Calculated properties

NaCl-type TlBr by PW91 → calculated bandgap 2.2 eV [lab value: TlBr (Pm-3m): band gap = 2.8 eV]
chalcopyrite AgInS2 [I-42d], (110) surface, 6.3 Å film by DFT-r2SCAN → calculated bandgap 1.9 eV [lab value: bulk AgInS2 (I-42d): band gap = 1.87 eV (300 K)]
GaAlAsP [Cm, no. 8] by HSE06@PBE → calculated bandgap 2.1 eV
Al₃Ni [Pm3̄m, no. 221], (111) slab, 11.1 Å thin film by DFT-PBEsol → calculated bandgap 0.0 eV [lab value: bulk Al3Ni (Pnma): band gap = 0 eV (metallic, no gap)]
ordered Ge₀.₅Si₀.₅O₂ [C2, no. 5] by DFT-PBE → calculated bandgap 3.8 eV
ordered Mg₀.₇₅Zn₀.₂₅O [R3̄m, no. 166] by DFT-PBEsol → calculated bandgap 3.3 eV
ordered InTe₀.₇₅S₀.₂₅, sheet by revPBE+D3(BJ) → calculated bandgap 1.3 eV
Sn2Ge2Se2STe [Pm] by DFT (LDA) → calculated bandgap 0.3 eV